DFT results

cubic gallium antimonide
functional: MACE-MPA-0 (machine-learned potential)
remark: without LO-TO splitting
maximum zone-center phonon frequency (no LO-TO splitting): 199 cm-1
experiment: highest zone-centre phonon = 225.6 cm⁻¹ (zinc blende, Raman scattering)

Pd3In [Pm-3m], +1.6% uniaxial strain along [110]
functional: DFT-PBEsol
remark: without LO-TO splitting
maximum zone-center phonon frequency (no LO-TO splitting): 205 cm-1

BaSrAuBi [F-43m]
functional: DFT (LDA)
remark: without LO-TO splitting
maximum zone-center phonon frequency (no LO-TO splitting): 104 cm-1

ordered Cd0.25Hg0.75Te [#38], shear strain of +5.4% between the [001] and [100] directions
functional: DFT-r2SCAN
remark: without LO-TO splitting
maximum zone-center phonon frequency (no LO-TO splitting): 142 cm-1

Cu4Ni2Y [#139]
functional: DFT-PBEsol
remark: without LO-TO splitting
maximum zone-center phonon frequency (no LO-TO splitting): 293 cm-1

MoW2Ta [#71], 8 GPa
functional: DFT-HSE06
remark: without LO-TO splitting
maximum zone-center phonon frequency (no LO-TO splitting): 272 cm-1

CuAuNi2 [#123]
functional: EAM (force field)
remark: without LO-TO splitting
maximum zone-center phonon frequency (no LO-TO splitting): 244 cm-1

Al4Pt2MoTa [#47]
functional: PET-OMAD-S (machine-learned potential)
remark: without LO-TO splitting
maximum zone-center phonon frequency (no LO-TO splitting): 370 cm-1